Calculated properties

With RPBE, we obtain for the (100) surface of Mg5ZnO6 (C2/m) (12.7 Å film) (remark: doubtful: it includes the strain energy of another functional's geometry) a γ_surf of 0.7 J m-2.
Calculations on the (11-20) facet of trigonal CIn2S (P3m1) (5.7 Å film) with DFT-LDA (remark: doubtful: it includes the strain energy of another functional's geometry) yield a γ_surf of 1.0 J m-2.
With MACE-MPA-0 (machine-learned potential), we obtain for a neutral O interstitial in wurtzite ZnO (P63mc) (36-atom cell, O-rich) a defect formation energy of 1.7 eV.
With GGA-PBE, we obtain for monoclinic Cd3S2Se (Cm) a theoretical widest gap in the density of states around EF of 0.945 eV and a theoretical energy of the lowest unoccupied state relative to the highest occupied state of 0.945 eV.
With GGA-PBEsol, we obtain for a (10-11) film of Te (about 15 Å thick, with Se for the outermost Te) an average distance from each atom to its closest neighbor of 2.750 Å, a thickness d from the bottommost to the topmost atom of 15.09 Å and a nearest-neighbour distance from a substitution site to the rest of the slab of 2.406 Å.
Calculations on the (100) facet of tetragonal Co3Cu (I4/mmm) (5.2 Å film) with GGA-PBEsol yield an E_vac − EF of 4.8 eV.
Calculations on the (10-10) facet of NiAs-type nickel bismuthide (14.2 Å film) with r²SCAN (remark: doubtful: it includes the strain energy of another functional's geometry) yield a γ_surf of 0.7 J m-2.
Calculations on the (10-11) facet of trigonal TiO2 (titanium dioxide) (P3221) (3.9 Å film) with HSE yield a theoretical band-gap energy of 4.3 eV. In the lab, bulk TiO2 (phase not stated) shows a band gap of 3.2 eV.
With DFT-LDA, we obtain for the (11-20) facet of trigonal Ge2SeSnTe2 (P3m1) (4.1 Å film) an IP of 4.8 eV.
Calculations on an atomically thin sheet of monoclinic ordered W0.5Mo0.5SSe (Cm) (1 layer) with optB88-vdW yield an electron band mass of 0.44 m₀.
With HSEsol, we obtain for the (010) facet of monoclinic ordered In0.5Sc0.25Al0.25N (Cm) (8.6 Å film) a theoretical minimum direct band gap of 2.036 eV.
Calculations on the (010) facet of M'-type yttrium tantalate (10.8 Å film) with HSE06@PBE yield a theoretical band-gap energy of 6.1 eV. When YTaO4 (P2/c) is measured, the optical gap is 5.1 eV (at an unstated temperature, from absorption and luminescence, on a powder).